Calculated properties

Within HSE06 hybrid DFT, InMnGaF6 (P312, No. 149) (+1.5% (0001) biaxial strain) is found to have a largest atomic spin magnetic moment of 4.493 Bohr magnetons, a strain-induced change in total energy of 2.253 meV per atom and an avg. in-plane stress (+ = tension) of 1.400 GPa.
Cu2ZnGeTe4 (I-42m) was studied in HSE06 hybrid DFT, where its E_form equals -0.31 eV per atom.
Within r²SCAN+D3(BJ), SbNS2F6 (C2/m, No. 12) (at a pressure of 3 GPa) (remark: doubtful) is found to have a c lattice constant of 5.148 Å. When SbNS2F6 (C2/m) is measured, a = 9.74, b = 6.644, c = 5.334 Å (single crystal, 183.2 K, single-crystal X-ray diffraction, on the paper's own axes).
Cs2Al2Sb2S (C2/m, No. 12) was studied in r2SCAN meta-GGA, where its static k value equals 10.2.
MgRhSi (P-62m) was studied in BLYP, where its E_form equals -0.54 eV per atom.
MnCu (P4/mmm, No. 123) was studied in rMS-RPBEl, where its volume equals 12.9 A^3/atom.
Within HSE06 hybrid DFT, AlB2As2Sb (P3m1, No. 156) is found to have a theoretical electronic band gap of 1.01 eV.
Y2InAlN4 (P3m1) was studied in DD-RSH-CAM, where its theoretical smallest valence-to-conduction band gap at the same k-point equals 2.201 eV.
NaLi2MoF6 (R-3, No. 148) (+3% axial strain in the [0001] direction) was studied in DFT (PBEsol), where its net magnetic moment μ equals 0.30 Bohr magnetons per atom.
Zr6Ti4AgPd (I4/mmm, No. 139) was studied in DFT (PBEsol), where its incompressibility equals 113 GPa.
Within HISS, Ta2MoVS8 (Pmm2, No. 25) is found to have a largest atomic spin magnetic moment of 1.655 Bohr magnetons.
Within r2SCAN meta-GGA, Cu2GeS3 (Imm2, No. 44) (-1.2% axial strain in the [001] direction) is found to have a lowest zone-centre optic mode frequency (negative when imaginary) of 68.12 1/cm.